According to PBE, S incorporated on the As sublattice in B2NAs (P-4m2, No. 115) (site fraction 1/8) has a theoretical HOMO-LUMO energy gap ΔE_HL of 0.000 eV.

According to PBE+D3(BJ), an ultrathin sheet of HfSeTe (P-3m1, No. 164) (layer count 1) has a cleavage energy of 0.45 J/m^2.

At the PBEsol level, a (11-20)-oriented In2AlAsSb2 surface (P3m1, No. 156) (9.0 Å thick film) (remark: doubtful: it includes the strain energy of another functional's geometry) shows a γ_surf of 0.52 J/m^2.

According to PBEsol, a (111)-oriented SrBi3 surface (Pm-3m, No. 221) (5.8 Å thick film) has an E_vac − E_F of 3.56 eV.

When CdF2 (Fm-3m) is measured, the static permittivity is 8 (cubic fluorite, radio-frequency impedance). At the PBE level, cubic CdF2 shows a total (electronic + ionic) dielectric constant of 9.8.

At the PBEsol level, YSc2Al3N6 (P2/m) shows a V/N of 10.8 A^3/atom.

According to PBEsol, a (010)-oriented FeSb2 surface (Pnnm, No. 58) (9.6 Å thick film) (remark: doubtful) has a mean nearest-neighbour (NN) spacing of 2.480 Å, a z_max − z_min of the slab's atomic positions of 8.419 Å and a minimum nearest-neighbour distance of 2.419 Å.

Experiment gives BP (F-43m) a smallest direct gap of 4.25 eV (film, photo- and electroreflectance). At the SCAN level, a (110)-oriented zinc-blende BP surface (8.0 Å thick film) shows a theoretical lowest direct bandgap of 1.431 eV.